DFT results

* NbScO4 (I41/a, #88): HSE calculated least direct gap 5.23 eV, calculated band gap with spin-orbit coupling 4.95 eV [lab value: NbScO4 (P2/c): optical gap = 4.8 eV (from a fit with excitons, not a Tauc plot, at room temperature, by diffuse reflectance, on a powder); NbScO4 (monoclinic wolframite-type, P2/c): band gap = 4.8 eV (powder, UV-vis diffuse reflectance)]
* Sn2Sr3 (P43212, #96): HSE calculated least direct gap 0.82 eV, calculated band gap with spin-orbit coupling 0.52 eV, calculated least direct gap with spin-orbit coupling 0.79 eV
* K3AuI2 (Immm): HSE calculated least direct gap 3.99 eV, calculated band gap with spin-orbit coupling 3.90 eV, calculated least direct gap with spin-orbit coupling 3.91 eV
* MoCu2KBr8 (P-1, #2): HSE calculated least direct gap 1.32 eV
* AgLaO3 (R-3c, #167): HSE calculated least direct gap 1.10 eV
* K2SeS2 (Cmc21): HSE calculated least direct gap 2.01 eV, calculated band gap with spin-orbit coupling 1.99 eV
* Pu2YK3Te6 (C2/m, #12): r2SCAN+rVV10 calculated least direct gap 0.92 eV
* K2GeSe2S (P-1, #2): HSE calculated least direct gap 3.06 eV, calculated band gap with spin-orbit coupling 2.99 eV
* RaTe2O6 (Cmcm, #63): HSE calculated least direct gap 3.96 eV, calculated band gap with spin-orbit coupling 3.31 eV, calculated least direct gap with spin-orbit coupling 3.96 eV
* PbSr4Te5 (I4/mmm, #139): HSE calculated least direct gap 1.86 eV, calculated band gap with spin-orbit coupling 1.16 eV, calculated least direct gap with spin-orbit coupling 1.16 eV
* HfInCuSe3 (Cmcm, #63): HSE calculated least direct gap 1.14 eV, calculated band gap with spin-orbit coupling 1.09 eV, calculated least direct gap with spin-orbit coupling 1.12 eV
* InBaF6 (P2/c, #13): HSE calculated least direct gap 3.14 eV
* Pb3S2Cl2 (C2/m, #12): HSE calculated least direct gap 2.28 eV, calculated band gap with spin-orbit coupling 1.91 eV, calculated least direct gap with spin-orbit coupling 1.99 eV
* Sr6TeSe2S3 (C2/m, #12): r2SCAN+rVV10 calculated least direct gap 2.33 eV, calculated band gap with spin-orbit coupling 2.13 eV
* Al2AsP (I-42d): HSE calculated least direct gap 2.15 eV, calculated band gap with spin-orbit coupling 2.09 eV
* Mn2GeSe4 (I-42m): r2SCAN+rVV10 calculated least direct gap 2.01 eV